Computed values

Calculations on a (11-20)-oriented TaCrB4 surface (P6/mmm) (9.2 Å thick) with TM yield a net magnetic moment of 0.2 μB per atom.
Calculations on Ti4CrWGa4 (P4/m) with r2SCAN meta-GGA yield a net magnetic moment of 0.3 μB per atom.
Calculations on a (11-20)-oriented FePd3 surface (R-3m) (8.2 Å thick) with DFT-LDA yield a net magnetic moment of 1.0 μB per atom.
With PBEsol+D3(BJ)+U+SOC, we obtain for CsSmS2 (R-3m) a net magnetic moment of 1.2 μB per atom.
Calculations on Cs2IrFCl5 (I4mm) with DFT (PBEsol) yield a net magnetic moment of 0.1 μB per atom.
With HSE06 hybrid DFT, we obtain for a (110)-oriented MnCo4 surface (I4/m) (3.9 Å thick) a net magnetic moment of 2.5 μB per atom.
With DFT (PBEsol), we obtain for Mn2CoSn (F-43m) (remark: doubtful: a reported test of magnetic order or of stability may not show what is said of it) a net magnetic moment of 0.8 μB per atom. Experiment gives Mn2CoSn (F-43m) a saturation moment per atom of 0.745 μB (polycrystal, 5 K, SQUID).
Calculations on the (001) surface of MnRhP (Pnma) (3.5 Å film) with HSE06 hybrid DFT yield a net magnetic moment of 1.5 μB per atom.
Calculations on a (11-20)-oriented Co3AgCu2 surface (P3m1) (3.8 Å thick) with optB88-vdW yield a net magnetic moment of 0.9 μB per atom.
Calculations on Co2PtCu4 (P1) with v2-sregTM yield a net magnetic moment of 0.5 μB per atom.
With DFT (PBEsol), we obtain for L12 Fe3Ga a net magnetic moment of 1.7 μB per atom.
With DFT (PBEsol), we obtain for MgMn2Rh3 (P4/mmm) a net magnetic moment of 1.3 μB per atom.
Calculations on Sc2Mn3Cd4 (Fmmm) with HISS yield a net magnetic moment of 1.3 μB per atom.
With DFT (PBEsol), we obtain for elpasolite Rb2NaNiF6 a net magnetic moment of 0.1 μB per atom.
With DFT (PBEsol), we obtain for a (0001)-oriented Fe2Co2Al surface (R-3m) (12.4 Å thick) a net magnetic moment of 1.5 μB per atom.
With HSE12s, we obtain for a (100)-oriented Co2NiCu surface (I-4m2) (3.5 Å thick) a net magnetic moment of 1.3 μB per atom.